First-principles data

hybrid DFT (HSE06) gives RuAl2 in Fddd a calculated band gap of 0.6 eV. Measurements on RuAl2 (Fddd) find a band gap of 0.3 eV (polycrystal, 95% dense, Arrhenius fit of resistivity above 500 K).
DFT (r2SCAN) gives the molybdenum chromium aluminum carbide Mo$_{3}$CrAl$_{2}$C$_{2}$ in P3m1 a volume of 13 Å³ per atom.
hybrid DFT (HSE06) predicts that φ-AgIn2 in I4/mcm (+1% uniaxial strain along [110]) has a density of states within about 0.2 eV of the Fermi level of 0.327 states/eV per atom.
DFT (LDA) gives C$_{6}$H$_{2}$Ga$_{2}$Cl$_{2}$O$_{4}$ in P$\bar{1}$ (+0.8% axial strain in the [100] direction) a calculated band gap of 1.3 eV.
vdW-DF2 predicts that Ca4N2Se in Cmcm (remark: doubtful: it includes the strain energy of another functional's geometry) has a formation energy of -1.3 eV per atom.
DFT-PBEsol predicts that vacancy-ordered double perovskite PtRb$_2$Cl$_6$ in Fm$\bar{3}$m, No. 225 (biaxially strained by -0.5% in the (001) plane) has a volume of 27 Å³ per atom. Experimentally, unstrained PtRb2Cl6 (Fm-3m) has a volume of 26.82 Å³/atom (diffraction).
DFT (r2SCAN) predicts that the aluminum bismuth oxide AlBiO$_{3}$ in P$\bar{3}$m1 has a formation energy of -1.8 eV per atom.
hybrid DFT (HSE06) predicts that the calcium silver bismuth antimonide Ca$_{2}$Ag$_{8}$BiSb in P$\bar{4}$m2 (strained +4.5% in shear between [100] and [001]) has a density of states within about 0.4 eV of the Fermi level of 0.312 states/eV per atom, an energy relative to the unstrained cell of 3.941 meV/atom and a shear stress of 1.263 GPa.
rVV10 gives the tungsten vanadium tin sulfide W$_{2}$VSnS$_{8}$ in Imm2 (-2.25% equibiaxial strain in (010), other strain components zero) a density of states within about 0.4 eV of the Fermi level of 0.265 states/eV per atom, a spin polarisation near the Fermi level of 26.28 %, a largest spin moment on one atom of 1.058 μB, an energy relative to the unstrained cell of 13.90 meV/atom and a mean in-plane stress, positive in tension of -5.202 GPa.
PET-OMat-S (machine-learned potential) predicts that SrPt$_{2}$Zn$_{3}$ intermetallic in P6/mmm (remark: without LO-TO splitting) has a highest zone-center phonon of 211 cm⁻¹.
DFT (LDA) gives MgCd$_{3}$SeTe$_{3}$ in R3m a formation energy of -0.5 eV per atom.
DFT (r2SCAN) gives the tin sulfide SnS$_{2}$ in Fd$\bar{3}$m (pressure: 3 GPa) a calculated band gap of 1.4 eV. When SnS2 (hexagonal, P-3m1) at ambient pressure is measured, the band gap is 2.22 eV (300 K).
DFT-PBEsol gives Ca$_{3}$Ga$_{3}$Si$_{2}$SbO$_{14}$ in P321 (+1.5% (0001) biaxial strain) a volume of 13 Å³ per atom.
PET-MAD-S 1.6 (machine-learned potential) gives LaCaPS in R$\bar{3}$m a lowest optical phonon at the zone centre (negative if imaginary) of 64.95 cm⁻¹.
vdW-DF-cx gives the calcium copper antimonide CaCuSb in P6$_{3}$/mmc a formation energy of -0.7 eV per atom.
MACE-MPA-0 (machine-learned potential) gives the strontium sulfide SrS$_{3}$ in P$\bar{4}$2$_{1}$m (remark: without LO-TO splitting) a highest zone-center phonon of 426 cm⁻¹.
DFT-PBEsol predicts that the cesium uranium zirconium telluride CsUZrTe$_{5}$ in Pmma (strained +2.25% in shear between [001] and [010]) (remark: doubtful) has a magnetic moment of 0.2 μB per atom.
DFT (r2SCAN) predicts that the lead tin magnesium sulfide Pb$_{2}$Sn$_{2}$MgS$_{5}$ in R3m (remark: doubtful: the gap is so narrow that the bands may be crossed or inverted) has a calculated smallest direct gap of 0.435 eV.
DFT-PBEsol predicts that the lithium magnesium iodide Li$_{2}$MgI$_{4}$ in Cmmm has an elastic Debye temperature of 177.4 K.
PET-OMat-S (machine-learned potential) predicts that Pd$_{3}$Co$_{2}$ intermetallic in Cmmm has a bulk modulus of 164 GPa.
DFT (LDA) predicts that CS$_{14}$ in R$\bar{3}$m has a hole mass (harmonic mean over directions) of 3.103 m_e.
hybrid DFT (HSE06) predicts that Al$_{4}$SSe$_{5}$ in C2/m has a calculated band gap of 0.9 eV.
DFT (r2SCAN) predicts that Mn$_{2}$Ti$_{2}$CSi$_{2}$ in I4/mmm has a density of states within about 0.2 eV of the Fermi level of 0.617 states/eV per atom, a spin polarisation near the Fermi level of 5.34 % and a largest spin moment on one atom of 1.508 μB.
EAM (force field) predicts that Fe$_{5}$Co$_{2}$Ni intermetallic in I4/mmm has a lowest optical phonon at the zone centre (negative if imaginary) of 78.47 cm⁻¹.